DFT results

Compound & Symmetry & Functional & K$_{0}$ [GPa] & observed \\
\hline
Cs3TaO4 & Pnma & DFT (r2SCAN) & 27 & - \\
BaCrO4 & Pnma & r2SCAN+U & 55 & bulk modulus 53 GPa (high-pressure X-ray diffraction in methanol-ethanol) \\
KAg2Au3 & Cmmm & DFT (LDA) & 97 & - \\
wurtzite MgS & - & r2SCAN+rVV10 & 61 & MgS (Fm-3m): bulk modulus 78.9 GPa (powder, high-pressure equation of state) \\
cubic calcium vanadium oxide CaV$_{7}$O$_{8}$ & Fm$\bar{3}$m, cubic & r2SCAN+U & 176 & - \\
tetragonal MgZnAl$_{2}$As$_{2}$Te$_{2}$ & P$\bar{4}$2$_{1}$m, tetragonal & DFT (r2SCAN) & 56 & - \\
triclinic lanthanum nickel oxide La$_{19}$Ni$_{11}$O$_{40}$ & P1, triclinic & r2SCAN+U & 135 & - \\
CsNb18C9O6 & P-31m & DFT (r2SCAN) & 116 & - \\
ZrGe2 & P6222 & DFT (r2SCAN) & 120 & - \\
LuCoAl & Pnma & DFT-PBEsol & 108 & - \\
G-phase Ta$_{6}$Ni$_{16}$Ge$_{7}$ & - & DFT (r2SCAN) & 228 & - \\
triclinic strontium tin tungsten oxide Sr$_{15}$SnW$_{8}$O$_{40}$ & P1, triclinic & DFT (r2SCAN) & 85 & - \\
monoclinic CrSiTeO$_{8}$ & P2$_{1}$/c, monoclinic & r2SCAN+rVV10 & 32 & - \\
tetragonal Na$_{2}$Mg$_{5}$HfTa$_{4}$Ru$_{4}$ & P4mm, tetragonal & DFT (r2SCAN) & 64 & - \\
Au2Cd & Cmcm & DFT (r2SCAN) & 119 & - \\
orthorhombic titanium manganese arsenide TiMnAs & Pnma, orthorhombic & DFT (r2SCAN) & 114 & - \\
tetragonal niobium nitride Nb$_{4}$N$_{5}$ & I4/m, tetragonal & DFT (r2SCAN) & 290 & - \\
triclinic CsRbSiTe$_{3}$ & P$\bar{1}$, triclinic & DFT-PBEsol & 10 & - \\
tetragonal titanium molybdenum carbide TiMoC$_{2}$ & I4$_{1}$/amd, tetragonal & DFT (r2SCAN) & 313 & - \\
rhombohedral magnesium tantalum fluoride MgTa$_{2}$F$_{12}$ & R$\bar{3}$, rhombohedral & DFT (r2SCAN) & 17 & - \\
pyrochlore Gd$_{2}$Sn$_{2}$O$_{7}$ & - & DFT (r2SCAN) & 185 & bulk modulus 193 GPa (polycrystal, ultrasonic resonance) \\
monoclinic VO$_{2}$F·H$_{2}$O & P2$_{1}$, monoclinic & r2SCAN+rVV10 & 37 & - \\
orthorhombic ZnSbO$_{3}$F & Immm, orthorhombic & r2SCAN+rVV10 & 181 & - \\
Cr2Te4O11 & P21 & DFT (r2SCAN) & 59 & - \\
triclinic Cs$_{16}$Li$_{16}$Co$_{7}$O$_{28}$(BO$_{3}$)F & P1, triclinic & r2SCAN+U & 38 & - \\
Lu7ScHf6N14 & R-3 & DFT-PBEsol & 232 & - \\
tetragonal barium germanide Ba$_{3}$Ge$_{4}$ & P4$_{2}$/mnm, tetragonal & DFT-PBEsol & 40 & - \\
monoclinic scandium rhodium oxide ScRhO$_{3}$ & P2$_{1}$/c, monoclinic & DFT (r2SCAN) & 215 & - \\
cubic intermetallic VOs & Pm$\bar{3}$m, cubic & DFT (r2SCAN) & 296 & - \\
tetragonal barium scandium ruthenium germanide BaSc$_{3}$Ru$_{2}$Ge & I4/mmm, tetragonal & DFT (r2SCAN) & 72 & - \\
tetragonal intermetallic MnGa$_{4}$Al & I4/mcm, tetragonal & DFT (r2SCAN) & 71 & - \\
Ag8MgAl7O16 & R-3m & DFT (r2SCAN) & 169 & - \\